First-principles data

When ordered Mg₀.₅Cd₀.₅Se (R3̄m, #166) is calculated with vdW-DF-cx, the elastic constant C33 is 112.2 GPa and the elastic constant C44 is 41.17 GPa.
We ran optB88-vdW on inverse perovskite Ba₃PbO and found that its longitudinal speed of sound in a polycrystal is 3.446 km/s, its transverse speed of sound in a polycrystal is 2.068 km/s and its elastic Debye temperature is 211.5 K.
When Ge3Si5C5Sn3 (P3m1) is calculated with DFT (LDA), the computed band gap is 0.00 eV.
When YCrO₃ (yttrium chromite) (R3̄c, #167) is calculated with WC+U, the largest spin moment on one atom is 2.615 μB. As measured, YCrO3 (Pnma) has an ordered moment of 2.96 μB (for Cr, 4.2 K).
We ran DFT-PBEsol on Ti₃Sb (Pm3̄n, #223) and found that its energy of formation is -0.44 eV/atom.
When alpha-alumina (R3̄c, #167) is calculated with DFT-PBEsol, the volume is 8.6 Å³/atom. As measured, it has a volume of 8.48 Å³/atom (diffraction).
We ran DFT-r2SCAN on YScTa₂O₈ (C2, #5) and found that its computed smallest direct gap is 4.377 eV.
When Fe₂PtNi (P4mm, #99) (ε_[001] = +3%, uniaxial) is calculated with DFT-PBEsol, the net moment is 1.59 μB/atom.
We ran Stillinger-Weber (force field) on ZnCdHg₂S₂Te₂ (P3m1, #156) (+2% biaxial strain in (0001), no Poisson relaxation) and found that its energy relative to the unstrained cell is 8.398 meV/atom and its mean in-plane stress, positive in tension is 2.360 GPa.
We ran DFT-PBEsol on LaAs (lanthanum arsenide) (F4̄3m, #216) (1 GPa) and found that its volume is 37.2 Å³/atom. Measurements on LaAs (Fm-3m) at ambient pressure find a volume of 29.09 Å³/atom (diffraction).
We ran DFT-PBEsol on RbCdBr3 (P63/mmc) and found that its energy of formation is -1.35 eV/atom. Measurements on RbCdBr3 (Pnma) find a formation enthalpy of -727 kJ/mol (by solution calorimetry).
When elpasolite Rb₂NaCrF₆ is calculated with DFT-r2SCAN, the largest spin moment on one atom is 2.860 μB.
We ran PET-OMat-S (machine-learned potential) on CrAl5 (R-3c) and found that its volume is 14.9 Å³/atom.
We ran DFT-PBE on ordered In₀.₁₂₅Al₀.₈₇₅N (Pm, #6) (remark: without LO-TO splitting) and found that its top optical phonon is 804 cm-1.
When macedonite (lead titanate) (+2.4% isotropic strain within the (001) plane) is calculated with HSEsol, the computed smallest direct gap is 2.982 eV.
When SnPF (P3m1) is calculated with PBE+D3(BJ), the mean electron mass is 0.56 m_e.
When orthorhombic barium titanate (+3.6% biaxial strain in (001), no Poisson relaxation) is calculated with HSEsol, the computed band gap is 3.65 eV. Experiment gives BaTiO3 (P4mm) a band gap of 3.3 eV (n-type).
When bcc nickel is calculated with DFT (LDA) (remark: doubtful: it includes the strain energy of another functional's geometry), the energy relative to the fcc structure is 108.0 meV/atom.
When MnFe₃ (P4/mmm, #123) (+2% isotropic strain within the (110) plane) is calculated with DFT-PBE, the lattice constant a is 4.016 Å, the lattice constant c is 2.858 Å, the density is 8.021 g/cm³, the mean distance to the nearest neighbour is 2.465 Å, the shortest distance from Fe to its first shell of neighbours is 2.465 Å and the longest distance from Fe to its first shell of neighbours is 2.465 Å.
We ran SevenNet-l3i5 (machine-learned potential) on WNb₂Mo₃Co₇ (R3m, #160) and found that its lowest optical phonon at the zone centre (negative if imaginary) is 72.81 cm⁻¹.
We ran PBE+D3(BJ) on K2SrH2Br2 (P4/mmm) (at 4 GPa) and found that its lattice constant a is 4.422 Å, its lattice constant c is 9.157 Å, its density is 3.038 g/cm³ and its mean distance to the nearest neighbour is 2.683 Å.
We ran DFT-PBEsol on AgScO₂ (P3m1, #156) and found that its volume is 14.9 Å³/atom.
We ran DFT (LDA) on Zn₂AsBr (R3m, #160) (ε_[112̄0] = +0.75%, uniaxial) and found that its lowest optical phonon at the zone centre (negative if imaginary) is 39.73 cm⁻¹.
When BiSbSe₃ (Pnma, #62) is calculated with DFT-PBE, the computed smallest direct gap is 0.892 eV.